First-principles data

At the RPBE level, PbSiAs2 (P3m1) shows a D(E) averaged from about 0.2 eV below to about 0.2 eV above EF of 0.345 states/eV per atom and a mean carrier speed at the Fermi energy of 6.443 10⁵ m/s.
According to PET-OMAD-S (machine-learned potential), MgLa6In (P4/mmm) has a modulus of rigidity (Hill average) of 12.97 GPa, an E_Hill of 34.56 GPa, a second-order elastic constant C11 of 49.62 GPa, a second-order elastic constant C12 of 27.93 GPa, a second-order elastic constant C13 of 25.91 GPa and a second-order elastic constant C33 of 50.11 GPa.
At the WC level, YAlO3 (Imma) (at 2 GPa) shows a calculated lowest direct bandgap of 4.361 eV.
According to DFT-PBEsol, ordered Hg0.5Zn0.5S0.5Te0.5 (No. 156) (at 3 gigapascals) has a length of lattice vector a of 4.071 angstrom, a c-axis lattice parameter of 6.992 angstrom, a density of 7.043 g/cm^3, an average nearest-neighbour interatomic distance of 2.472 angstrom, a smallest first-neighbour distance of tellurium of 2.590 angstrom and a maximum distance from Te to its first-shell neighbors of 2.726 angstrom.
According to HSE06@PBE, Bi1 Nb1 O6 Pb2 (No. 25) has a calculated lowest direct bandgap of 2.624 eV.
According to DFT-PBEsol, ordered Hf0.5Zr0.5VO4 (No. 21) has a maximum spin magnetic moment on a single atom of 0.843 μ_B.
At the PBE+D3(BJ) level, Be2 Bi1 I1 (No. 156) shows a bulk modulus B0 of 23 GPa.
At the DFT-PBEsol level, a sheet of TiGePTe2 (-2% biaxial strain in its plane) shows a calculated bandgap energy of 0.00 eV.
According to PET-OMat-S+D3(BJ) (machine-learned potential), Yb2Ti2O7 (Fd-3m) (+4.5% biaxial strain in the (001) plane, other dimensions held) has a strain energy of 62.47 meV per atom and a mean in-plane normal stress in the tension-positive convention of 17.73 GPa.
As measured, Cu3 N1 (phase not stated) has an optical gap of 1.48 eV (powder, direct gap, Cu second phase present). According to DFT-PBE, Cu3 N1 (No. 182) has a calculated bandgap energy of 0.00 eV.
According to DFT-PBEsol, Mg3 Se2 Te1 (No. 164) has a bulk modulus B0 of 59 GPa.
According to GFN1-xTB (tight binding), B5 Ga1 N6 (No. 189) (remark: doubtful: it relaxed to a cell whose proportions differ from the given one's by over 8%) has a softest optical mode frequency at q = 0 (negative if unstable) of -131.3 1/cm.
According to DFT (LDA), SnHfSiO6 (P2) (+3% uniaxial strain along [010], other dimensions held) (remark: doubtful) has a harmonic average of the effective mass of holes over crystal directions of 3.140 m0.
At the DFT-PBEsol level, Co1 K1 Se2 (No. 15) (remark: not the ground state; doubtful) shows a magnetic moment of 0.00 Bohr magnetons per atom.
According to PBE+D3, Cu1 Na1 O1 (No. 123) (remark: doubtful) has a harmonic average of the effective mass of holes over crystal directions of 2.058 m0.
At the DFT-r2SCAN level, Fe3 Pt2 (No. 71) shows a magnetic moment of 1.99 Bohr magnetons per atom.
According to DFT-PBE, Al1 Cd1 In1 O4 (No. 74) (biaxial ε∥ = +3%, (001) plane) has a harmonic average of the effective mass of holes over crystal directions of 1.391 m0, a strain energy of 10.09 meV per atom and a mean in-plane normal stress in the tension-positive convention of 4.291 GPa.
Experiment gives K1 Mg1 Sb1 (P4/nmm) a volume of 31.65 Å³/atom (diffraction). At the RPBE level, K1 Mg1 Sb1 (No. 129) shows an atomic volume of 34.2 Å^3/atom.
According to DFT-PBE, rocksalt ScN (No. 225) (-1.6% axial strain in the [110] direction) has a D(E) averaged from about 0.2 eV below to about 0.2 eV above EF of 0.023 states/eV per atom, a strain energy of 3.687 meV per atom and a σ_uniaxial (tensile > 0) of -6.266 GPa.
At the PET-MAD-S 1.6 (machine-learned potential) level, ordered Ta0.5Nb0.5Al3 (No. 12) (biaxial ε∥ = +3.6%, (001) plane) shows an atomic volume of 16.5 Å^3/atom.
At the rSCAN level, B8 Fe1 Mn1 (No. 10) shows a calculated bandgap energy of 0.00 eV.
At the PET-OMat-S+D3(BJ) (machine-learned potential) level, CdHgTe2 (P3m1) (-1% biaxial strain in the (0001) plane) shows a strain energy of 1.472 meV per atom and a mean in-plane normal stress in the tension-positive convention of -0.694 GPa.
At the PBE+D3(BJ) level, Br2 O2 Sr1 Zr1 (No. 99) shows a density of 5.079 g/cm^3, an average nearest-neighbour interatomic distance of 2.493 angstrom, a length of lattice vector a of 3.768 angstrom, a c-axis lattice parameter of 8.534 angstrom and a mean distance d_avg of the 4 nearest atoms from the Sr site of 2.488 angstrom.
At the DFT (LDA) level, ordered TiSi0.5Ge0.5 (No. 187) (biaxial ε∥ = -0.8%, (0001) plane) shows a mean carrier speed at the Fermi energy of 2.936 10⁵ m/s and a mean in-plane normal stress in the tension-positive convention of -0.778 GPa.